r²SCAN+D4 run on TiHf₂Te₂ (space group I4/mmm) finished: average volume per atom = 24.5 Å^3/atom
r2SCAN meta-GGA run on NbMgB₄ (space group Pmma), (010) facet finished: E_surf = 3.12 J m-2
r2SCAN meta-GGA run on IrMo₂B₆ (space group Cmcm) finished: average volume per atom = 9.3 Å^3/atom
r2SCAN meta-GGA run on La3Ge6N11 (space group P4bm), (110) surface finished: ionisation energy = 3.41 eV
r2SCAN meta-GGA run on ThPb₅K₃F₁₇ (space group P1) finished: shear modulus = 19 GPa, elastic modulus (E) = 50 GPa
HSEsol run on AlAuMgS₃ (space group R3m) finished: E_form = -0.92 eV per atom
r2SCAN meta-GGA run on W₄ZrY₇N₁₆ (space group P1̄) finished: shear modulus = 68 GPa, elastic modulus (E) = 176 GPa
r²SCAN+D4 run on GaGeSe (space group P6₃mc), (112̄2) facet finished: E_surf = 0.84 J m-2
r²SCAN+rVV10 run on TlYS2 (space group R-3m) finished: crystal density = 5.75 g/cm³, formation energy with respect to competing phases = -40 meV/atom, E_coh = 4.94 eV per atom
r2SCAN meta-GGA run on pyrite-type MgTe2 (space group Pa-3), carriers: holes, per-atom: 0.1 finished: r2SCAN superconducting transition temperature at a doping of 0.1 holes per atom = 0.0 K, r2SCAN-based critical temperature for superconductivity in anisotropic theory under p-type doping of 0.1 holes per atom = 0.0 K, r2SCAN electron-phonon coupling constant λ at a doping of 0.1 holes per atom = 0.24, Allen–Dynes log-average phonon frequency (0.1 holes/atom, r2SCAN) = 11.8 meV
r²SCAN+rVV10 with the gap of G0W0@r²SCAN, with independent particles run on magnesium indium telluride (MgIn₂Te₄) (space group I4̄), gap: G0W0, wavelength: 248, period: 100, width: 30, height: 150 finished: refractive index n of the film at 248 nm = 2.88, imaginary part of the film's refractive index at 248 nm = 1.71
r²SCAN+rVV10 run on Sc₃LiS₄ (space group R3̄m), (0001) facet finished: E_surf = 0.61 J m-2
r²SCAN+rVV10 run on BaTiF6 (space group R-3m) finished: net magnetization = 0.00 μB/atom
Boltzmann equation in r²SCAN run on InAlO3 (space group P63/mmc) finished: proportion of κL due to wave-like phonon tunnelling at 300 K (Boltzmann equation, r2SCAN) = 0.96 %, ratio of κL in the most conductive direction to that in the least conductive at 300 K (Boltzmann transport, r²SCAN) = 1.15, lattice contribution to the thermal conductivity along the least conducting axis at 300 K, calculated by solving the BTE with the r²SCAN functional = 26.21 W/(m K), ⟨Γ/ω⟩ (phonon BTE, r2SCAN, 300 K) = 1.04 %, r²SCAN-calculated mean κph at 300 K = 28.8 W/(m K)
r2SCAN meta-GGA run on L21 AlMnCo₂ finished: crystal density = 7.31 g/cm³, formation energy with respect to competing phases = 8 meV/atom, E_coh = 4.42 eV per atom, electronic DOS g(EF) = 0.41 per eV per atom
HSE06 hybrid DFT run on wolframite-type magnesium molybdate finished: calculated band gap Eg = 4.09 eV; vs expt.: MgMoO4 (C2/m): band gap = 4.97 eV (single crystal, optical absorption edge)